Computed values

Boltzmann equation in the hybrid HSE06 predicts that ilmenite-type MgSnO$_3$ has a wave-like tunneling fraction of κ$_L$ at room temperature from the Boltzmann transport equation with HSE06 of 2.32 %, a HSE06 Boltzmann-transport lattice thermal conductivity anisotropy (highest/lowest direction) at room temperature of 1.10, a lowest directional lattice thermal conductivity at room temperature from the Boltzmann transport equation with HSE06 of 12.06 W/mK, a HSE06-BTE average phonon linewidth normalized by frequency at room temperature of 1.35 %, a direction-averaged lattice thermal conductivity κ$_{lat}$ at room temperature from the HSE06 phonon BTE of 12.86 W/mK and an orientation-averaged phonon thermal conductivity at room temperature for a crystallite size of 20 nm, calculated with the HSE06 hybrid functional of 3.99 W/mK. Experiment gives MgSnO3 (phase not stated) a thermal conductivity of 0.0761 W/(cm K), or 7.61 W/(m K) (317.3 K, bulk density 5.18 g/cm3, water absorption 0.26%). evGW0 predicts that InGeSe in R$\bar{3}$m has a theoretical energy gap of 0.87 eV. r2SCAN meta-GGA gives CuPS$_3$ in P4$_2$/mnm a mass per unit volume of 3.01 g/cc, an E$_{hull}$ (compound itself excluded from the hull) of -7 meV atom⁻¹ and a cohesion energy of 3.54 eV per atom. r2SCAN meta-GGA predicts that YNiZn in P$\bar{6}$2m has a magnetic moment of 0.00 μB/atom. r2SCAN+rVV10 predicts that CdTl in P4/nmm has a mass per unit volume of 10.34 g/cc, an E$_{hull}$ (compound itself excluded from the hull) of 36 meV atom⁻¹, a cohesion energy of 1.79 eV per atom and a total density of states (TDOS) at E$_F$ of 0.42 per eV per atom. phonons at Γ and the response to a field (r2SCAN+rVV10) predicts that ordered Hg$_{0.2}$Cd$_{0.8}$Te in R3m (temperature: 600, bands: hse06, carriers: holes, doping: 19) has a DC dielectric constant specified in the AMSET settings of 12.5 and an effective polar phonon energy of 17 meV. r2SCAN meta-GGA predicts that the (110) face of Mn$_2$Fe$_3$Al$_4$ in I4/mmm has an electron work function of 4.45 eV. r2SCAN+rVV10 gives Li$_2$MgSiSe$_4$ in I$\bar{4}$2m a volume per atom of 23.1 Å³/atom. HSE06 hybrid DFT gives orthorhombic Ru$_2$Si$_3$ a theoretical smallest valence-to-conduction band separation at the same k-point of 1.09 eV. Measurements on it find a band gap of 0.84 eV (single crystal, photothermal deflection spectroscopy). r2SCANh gives ScCrOSe$_2$ in Pnma a r2SCANh band gap of 1.48 eV and an E$_g$,dir − E$_g$ (r2SCANh) of 0.38 eV. r2SCAN meta-GGA predicts that CaAcPt$_4$ in F$\bar{4}$3m has a mass per unit volume of 14.55 g/cc, an E$_{hull}$ (compound itself excluded from the hull) of 8 meV atom⁻¹, a cohesion energy of 5.79 eV per atom and a total density of states (TDOS) at E$_F$ of 0.71 per eV per atom. r2SCAN+rVV10 gives CuIn$_3$Se$_5$ in P1 a modulus of rigidity (G) of 19 GPa and an E of 48 GPa. r2SCAN meta-GGA gives Al$_2$SeS$_2$ in I4$_1$md a mass per unit volume of 2.66 g/cc, an E$_{hull}$ (compound itself excluded from the hull) of -2 meV atom⁻¹ and a cohesion energy of 4.29 eV per atom. r2SCANh, of the electrons alone, at long wavelengths predicts that Ba$_3$ZnNb$_2$O$_9$ in P$\bar{3}$m1 has a birefringence Δn of 0.023 and a n of 2.121. r2SCAN meta-GGA gives the (010) face of Sr$_2$VN$_3$ in C2/c a surface energy σ of 0.72 J/m^2. HSE06 hybrid DFT gives CdGa$_4$As$_4$S in R3m a magnetic moment of 0.00 μB/atom.